Simulation summary

Q: What does PBEsol+D3(BJ) give for a substitutional Se impurity at the Cl site in a sheet of AlCl3 (aluminium trichloride) (16.7% Se-doped, at an in-plane biaxial strain of +1%) (remark: doubtful)?
A: The electron affinity χ is 6.29 eV.

Task: estimate the HSE06@PBE result for an atomically thin sheet of SnO2 (tin(IV) oxide) (No. 164) (3L).
Answer: electron affinity χ 5.97 eV
As measured, SnO2 (rutile, P42/mnm) has an electron affinity of 4.5 eV (approximate, from conduction band minimum versus vacuum).

Task: estimate the HSE result for a (10-10)-oriented film of CdSe (cadmium(II) selenide) (thickness of about 15 Å, with substitution of the outermost Se by S).
Answer: electron affinity χ 4.29 eV

Task: estimate the DFT-LDA result for an atomically thin sheet of Ga2SeS (remark: doubtful).
Answer: electron affinity χ 4.14 eV

Q: What does rev-vdW-DF2 give for a sheet of WS2 (P63/mmc) (4 layers)?
A: The electron affinity χ is 4.22 eV.
Experimentally, WS2 (R3m) has an electron affinity of 3.62 eV (film, 1 layer, inverse photoemission with UPS).

Q: What does HSE06@PBE give for Ge2SiN4 (010) (No. 11) (thickness t = 6.1 Å)?
A: The electron affinity χ is 4.50 eV.

Task: estimate the r2SCAN+rVV10 result for an atomically thin sheet of 3R-molybdenum(IV) selenide (4L) (remark: doubtful).
Answer: electron affinity χ 4.06 eV

Q: What does GGA-PBE give for Y2ScInN4 (11-20) (No. 166) (thickness t = 8.4 Å)?
A: The electron affinity χ is 2.74 eV.